Compound & Space group & Case & Method & Remark & Result & observed \\
\hline
hcp aluminum & - & - & revPBE+D3(BJ) & - & average DOS within approximately ±0.2 eV of the Fermi level 0.395 states/eV per atom; average Fermi velocity 14.71 10⁵ m/s & - \\
Ba$_{2}$O$_{6}$SnZr & #123 & - & PET-MAD-S 1.6 (machine-learned potential) & - & G$_{Hill}$ 101.3 GPa; E$_{VRH}$ 248.9 GPa; C$_{11}$ 301.8 GPa; C$_{12}$ 75.14 GPa; C$_{13}$ 78.24 GPa; C$_{33}$ 310.8 GPa & - \\
O$_{6}$Pb$_{2}$SnTi & #225 & - & DFT (PBEsol) & - & bulk elastic modulus 176 GPa & - \\
Ag3Sb & Pmm2 & - & DFT-LDA & - & heat of formation 0.10 eV/atom & formation enthalpy -0.5199 kJ/mol, or -0.001347 eV/atom (powder, EMF) \\
K2NiSe2O6 & R-3m & - & PBE+U & - & a 5.574 angstrom; c 18.81 angstrom & a = 5.487, c = 18.472 Å \\
WMoO6 & Pmm2 & +0.5% biaxial strain in the (010) plane & PET-OMat-S (machine-learned potential) & - & strain energy per atom 0.791 meV per atom; average in-plane stress (tensile positive) 1.801 GPa & - \\
ScGe2SbSe5 & P3m1 & -1.5% biaxial strain in the (0001) plane & r²SCANh & - & calculated bandgap 0.90 eV & - \\
CuSe & F-43m & - & PET-MAD-S 1.6 (machine-learned potential) & - & energy per atom referenced to the P63/mmc structure -18.32 meV per atom & - \\
CsPbBr2Cl & P4/mmm & +0.8% biaxial strain in the (100) plane & DFT (r2SCAN) & - & mean atomic volume 40.7 Å³/atom & - \\
AlGaPSb & #160 & -2.25% biaxial strain in the (0001) plane & DFT-LDA & doubtful: the average over energy may be far from the value at the Fermi level itself, and can even change the other way & average DOS within approximately ±0.2 eV of the Fermi level 0.045 states/eV per atom & - \\
Pd4PbSi & Pmmn & - & WC & doubtful: it includes the strain energy of another functional's geometry & heat of formation -0.37 eV/atom & - \\
Ba$_{2}$CuHgO$_{4}$ & #123 & +1.5% biaxial strain in the (001) plane & DFT-LDA & - & average DOS within approximately ±0.2 eV of the Fermi level 0.091 states/eV per atom; strain energy per atom 4.394 meV per atom; average in-plane stress (tensile positive) 2.697 GPa & - \\
zirconium nitride & #194 & +2.25% biaxial strain in the (10-10) plane & rev-vdW-DF2 & - & average DOS within approximately ±0.2 eV of the Fermi level 0.304 states/eV per atom & - \\
CsFeS$_{2}$ & #71 & +3% biaxial strain in the (001) plane & SevenNet-0 (machine-learned potential) & - & strain energy per atom 5.332 meV per atom; average in-plane stress (tensile positive) 0.910 GPa & - \\
AgCuSn & #156 & - & DFT (PBEsol) & - & crystallographic density D$_{x}$ 9.047 g/cm^3; average distance from each atom to its closest neighbor 2.684 angstrom; a 3.083 angstrom; c 6.471 angstrom; Sn-site bond length averaged over the 12 nearest neighbours 2.976 angstrom & - \\
GePtZr & #216 & - & PET-OMat-S+D3(BJ) (machine-learned potential) & - & bulk elastic modulus 166 GPa & - \\
potassium telluride & #225 & at 4 GPa & DFT (r2SCAN) & - & calculated bandgap 3.02 eV & - \\
Ag$_{2}$Cu$_{4}$NiPt & #123 & +2.4% biaxial strain in the (001) plane & PET-OMAD-S (machine-learned potential) & - & mean atomic volume 13.2 Å³/atom & - \\
MoSSe & - & 2D form & DFT-LDA & - & mean 2D Young's modulus 128.6 N/m & - \\
Pd2Ni2GeSi3 & Pm & - & DFT (PBEsol) & - & heat of formation -0.52 eV/atom & - \\
Ba$_{2}$O$_{6}$SnTi & #123 & -1% biaxial strain in the (001) plane & DFT (PBE) & - & calculated bandgap 2.22 eV & - \\
Ti3SiO8 & Cmmm & - & DFT (r2SCAN) & - & calculated bandgap 1.96 eV & - \\
Nb & Im-3m & - & LDA+SOC & - & average DOS within approximately ±0.2 eV of the Fermi level 1.487 states/eV per atom; average Fermi velocity 5.692 10⁵ m/s & - \\
Fe$_{2}$Mn & #164 & -3% biaxial strain in the (0001) plane & MEAM (force field) & - & strain energy per atom 23.01 meV per atom; average in-plane stress (tensile positive) -10.75 GPa & - \\